Simulation summary

[r2SCAN meta-GGA] magnesium zinc oxide MgZnO2 (P-6m2), O-site N (N_O) (next to 3 Mg and 2 Zn), N doping level: 12.5%: total spin moment ms of the cell = 1 μB, largest local magnetic moment (spin contribution) = 0.378 μB
[SevenNet-0 (machine-learned potential)] HfZrGe2O8 (I-4): polycrystalline shear wave velocity = 3.365 km s⁻¹, elastic Debye temperature θD = 510.1 K
[optB88-vdW] zirconium telluride ZrTe2 (P-3m1) (remark: doubtful: it includes the strain energy of another functional's geometry): formation enthalpy = -0.9 eV atom⁻¹; vs expt.: formation enthalpy = -294.1 kJ/mol (powder, 298.15 K, fluorine combustion calorimetry)
[SevenNet-l3i5 (machine-learned potential)] CsHClF (Ima2), (010)-oriented surface, 3.4 Å thick film: surface energy σ = 0.1 J/m2
[LAK] ZrTaC2 (P4/mmm), neutral Zr vacancy, 32-atom cell, from the pure elements (remark: doubtful: it includes the strain energy of another functional's geometry): formation enthalpy = 6.0 eV
[PBE+D3(BJ)] magnesium cadmium sulfide MgCdS2 (P3m1), (11-20)-oriented surface, 8.2 Å thick film (remark: doubtful: it includes the strain energy of another functional's geometry): surface energy σ = 0.6 J/m2
[DFT-LDA] α-cristobalite-like CO2 (P41212), (100)-oriented surface, 4.1 Å thick film (remark: doubtful: it includes the strain energy of another functional's geometry): surface energy σ = -0.1 J/m2
[GGA-PBE] GaAlP2 (R3m), (11-20) surface, 5.8 Å film: VBM depth below vacuum = 5.6 eV
[GGA-PBE] Ti4Si3Ge (Pmmm) (remark: doubtful: it includes the strain energy of another functional's geometry): formation enthalpy = -0.5 eV atom⁻¹
[optB88-vdW] tungsten molybdenum telluride WMoTe4 (Pmn21), two-dimensional crystal, 1-layer: work function Φ = 4.7 eV
[PET-OMat-S (machine-learned potential)] intermetallic Fe2CoNi (P4/mmm): V/N = 11 Å³ per atom
[GGA-PBE] Ca2InN (Cmcm), (001) surface, 10.0 Å film: work function Φ = 3.2 eV
[HSE06@PBE] rock-salt TlBr (Fm-3m), (110)-oriented surface, 13.9 Å thick film: VBM depth below vacuum = 5.8 eV
[DFT-LDA] gallium aluminum phosphide GaAl2P3 (I-4m2) (remark: doubtful: it includes the strain energy of another functional's geometry): formation enthalpy = -0.5 eV atom⁻¹
[HSE06 hybrid DFT] SrAlSnH (P3m1), (11-20) surface, 6.7 Å film: theoretical direct gap Eg,dir = 0.867 eV
[GGA-PBEsol] Na2PdAs2 (Cmcm) (remark: doubtful: it includes the strain energy of another functional's geometry): formation enthalpy = -0.4 eV atom⁻¹